Computed values

Within GGA-PBE, Sr2Co2O5 (space group P4/mmm) (spins ferromagnetic) is found to have a cell parameter a of 5.542 Å, a lattice parameter c of 3.680 Å, a ρ of 5.482 g/cm^3 and a mean nearest-neighbour (NN) spacing of 2.023 Å.
Within PBE+U, orthorhombic AgGdSiO₄ (space group Pnma) is found to have a cell parameter a of 11.50 Å, a b of 6.568 Å and a lattice parameter c of 5.355 Å.
Within GGA-PBEsol, monoclinic MoVGe₄ (space group P2₁/m) (-1% strain applied along the [100] axis) is found to have a cell parameter a of 6.241 Å, a b of 3.410 Å, a lattice parameter c of 8.546 Å, a ρ of 7.988 g/cm^3, a mean nearest-neighbour (NN) spacing of 2.555 Å and a shortest V nearest-neighbour distance of 2.514 Å.
Within GGA-PBE, hexagonal PdTiGe (space group P-62m) is found to have a cell parameter a of 6.650 Å, a lattice parameter c of 3.726 Å, a ρ of 7.923 g/cm^3, a mean nearest-neighbour (NN) spacing of 2.583 Å, a shortest Pd nearest-neighbour distance of 2.498 Å and a first-shell Pd bond distance (max.) of 2.540 Å. In the lab, it shows a = 6.603, c = 3.7 Å (X-ray diffraction).
InAl5As6 (space group P3m1) was studied in GGA-PBEsol, where its cell parameter a equals 4.064 Å, its lattice parameter c equals 19.92 Å, its ρ equals 4.075 g/cm^3 and its mean nearest-neighbour (NN) spacing equals 2.468 Å.
rhombohedral Al₃InPAs₃ (space group R3m) was studied in GGA-PBE, where its cell parameter a equals 4.090 Å, its lattice parameter c equals 80.28 Å, its ρ equals 3.868 g/cm^3 and its mean nearest-neighbour (NN) spacing equals 2.475 Å.
trigonal ZnCd₂PbSe₄ (space group P3m1) was studied in GGA-PBE, where its cell parameter a equals 4.305 Å, its lattice parameter c equals 15.15 Å, its ρ equals 5.553 g/cm^3, its mean nearest-neighbour (NN) spacing equals 2.644 Å, its shortest Zn nearest-neighbour distance equals 2.530 Å and its first-shell Zn bond distance (max.) equals 2.569 Å.
Within LDA, tetragonal TaBiSr₂O₆ (space group I4/m) is found to have a cell parameter a of 5.796 Å, a lattice parameter c of 8.508 Å, a ρ of 7.683 g/cm^3 and a mean nearest-neighbour (NN) spacing of 2.125 Å.
cubic Ga (space group I-43d) was studied in r²SCAN, where its cell parameter a equals 5.979 Å, its ρ equals 6.501 g/cm^3 and its mean nearest-neighbour (NN) spacing equals 2.796 Å. Experiment gives Ga (alpha (A11), Cmce) a density of 5.91 g/cm³.
CdZn3S2Te2 (space group Cmm2) (Cmm2 order) was studied in GGA-PBEsol, where its cell parameter a equals 8.218 Å, its b equals 8.307 Å, its lattice parameter c equals 5.799 Å, its ρ equals 5.267 g/cm^3 and its mean nearest-neighbour (NN) spacing equals 2.453 Å.
Within GGA-PBE, monoclinic GeC (space group Pm) is found to have a cell parameter a of 5.018 Å, a b of 2.814 Å, a lattice parameter c of 7.501 Å, a ρ of 5.569 g/cm^3, a mean nearest-neighbour (NN) spacing of 1.828 Å and a conventional unit-cell parameter β of 107.6 deg.
Within GGA-PBEsol, trigonal TaTi (space group P3m1) is found to have a cell parameter a of 2.888 Å, a lattice parameter c of 14.47 Å, a ρ of 10.90 g/cm^3, a mean nearest-neighbour (NN) spacing of 2.871 Å, a shortest Ta nearest-neighbour distance of 2.888 Å and a first-shell Ta bond distance (max.) of 3.022 Å.
Within GGA-PBEsol, Ba2FeTaO6 (space group P4/mmm) (at 12 GPa) is found to have a cell parameter a of 3.920 Å, a lattice parameter c of 7.892 Å, a ρ of 8.315 g/cm^3 and a mean nearest-neighbour (NN) spacing of 2.095 Å.
Within GGA-PBE, a sheet of W2Se3Te is found to have a cell parameter a of 3.375 Å, a b of 5.834 Å, a mean nearest-neighbour (NN) spacing of 2.577 Å, a thickness d from the bottommost to the topmost atom of 3.566 Å, a shortest W nearest-neighbour distance of 2.542 Å and a first-shell W bond distance (max.) of 2.727 Å.
trigonal TiS₂ (space group P-3m1) was studied in PBE+D3(BJ), where its cell parameter a equals 3.361 Å, its lattice parameter c equals 5.500 Å, its ρ equals 3.457 g/cm^3, its mean nearest-neighbour (NN) spacing equals 2.410 Å, its shortest Ti nearest-neighbour distance equals 2.410 Å and its first-shell Ti bond distance (max.) equals 2.410 Å. As measured, it has a = 3.405, c = 5.687 Å (CdI2 type) and a density of 3.28 g/cm³.
Within PBE+U, monoclinic VFeCa₂O₆ (space group C2/m) is found to have a cell parameter a of 9.343 Å, a b of 5.429 Å, a lattice parameter c of 5.446 Å and a conventional unit-cell parameter β of 125.3 deg.